Computed values

[LAK] trigonal Cd3Ga3Si2SbO14 in P321: calculated energy band gap = 2.95 eV
[HSE06] tetragonal Ca2B2SiO7 in P-421m, -2% uniaxial strain along [100]: calculated energy band gap = 7.77 eV
[HSE06] orthorhombic LaNi in Cmcm: calculated energy band gap = 0.00 eV [measured: band gap 0 eV (a metal, no gap)]
[HSE06] orthorhombic ordered Hf0.5Zr0.5O2 in Cmmm, +0.75% shear strain between [100] and [001]: calculated energy band gap = 5.34 eV
[LDA] C4Cl3CoO4Si in R3, at 1.5 GPa: calculated energy band gap = 3.83 eV
[r2SCAN+D3(BJ)] triclinic C22H12S4 in P-1, at 1 GPa: calculated energy band gap = 1.58 eV
[v2-sregTM] orthorhombic SrPb3V2O8 in Amm2: calculated energy band gap = 0.00 eV
[GW (G0W0@HSE06)] orthorhombic ordered Ga0.5In0.5P0.5As0.5 in Pmm2, at 1 GPa: calculated energy band gap = 1.45 eV
[HSE06] monoclinic FeCo3Ni in P21/m, on the lattice of FeCo3Pt: calculated energy band gap = 0.00 eV
[MVS] cubic ordered GaAs0.75P0.25 in P-43m: calculated energy band gap = 2.04 eV [measured: GaAs0.75P0.25 (alloy, F-43m): band gap 1.72 eV (film, photoluminescence)]
[HSE06] PdGeS2Se in C2/m, +0.75% biaxial strain in the (010) plane: calculated energy band gap = 2.09 eV
[LDA] monoclinic Pt3Ni4Sn in C2/m: calculated energy band gap = 0.00 eV
[HSEsol] Sr4CoNi3Ga8 in Cm: calculated energy band gap = 0.00 eV
[HSE06] orthorhombic Ag2CdSiSe4 in Pmn21: calculated energy band gap = 1.49 eV
[HISS] orthorhombic Ta3Hf2W3 in Immm: calculated energy band gap = 0.00 eV
[HSE06+D3(BJ)] monoclinic TCNE in P21/c, -0.8% biaxial strain in the (010) plane: calculated energy band gap = 2.97 eV
[HISS+SOC] tetragonal MgPb4S3Se2 in I4/mmm: calculated energy band gap = 0.97 eV
[HISS] monoclinic tin tetrafluoride in C2/c, at 2 GPa: calculated energy band gap = 6.73 eV
[HSE06] hexagonal SrAgSb in P-6m2: calculated energy band gap = 0.30 eV
[HSE06] hexagonal Cd2WVN4 in P-6m2, on the lattice of Cd2WMoN4: calculated energy band gap = 0.00 eV
[LDA] rhombohedral Mg3La4Sn in R-3m, on the lattice of Mg3Y4Sn: calculated energy band gap = 0.00 eV
[LDA] tetragonal Hf2MnCdC in P4/mmm: calculated energy band gap = 0.00 eV
[WC] orthorhombic Cd3SnSe3Te in Amm2, on the lattice of Pb3SnSe3Te: calculated energy band gap = 0.00 eV
[ωB97X] trigonal SrMnSeO6 in P312, on the lattice of SrMnSO6: calculated energy band gap = 8.60 eV
[LC-ωPBE] HfPtSe4 in P1: calculated energy band gap = 5.16 eV
[revPBE0] HoSb2O4Cl in P4/mmm: calculated energy band gap = 2.44 eV
[OFR2] triclinic Cu3AgPb2Te6 in P1, +3% uniaxial strain along [001]: calculated energy band gap = 0.00 eV
[HSE06+D3] trigonal ZrAs2O6F2 in P-3m1 (remark: doubtful: it relaxed to a cell whose proportions differ from the given one's by over 8%): calculated energy band gap = 5.87 eV
[PBEsol+DMFT] rhombohedral Y2NiZnO6 in R-3: calculated energy band gap = 1.59 eV
[MGGAC] trigonal Y3PSb2 in P-3m1, +1.5% biaxial strain in the (0001) plane: calculated energy band gap = 0.00 eV
[HSE06+D3(BJ)] CS2 in Cmce, at 4 GPa: calculated energy band gap = 3.00 eV
[HSE06] SrCu2O3 in Cmmm, +3% uniaxial strain along [001]: calculated energy band gap = 0.00 eV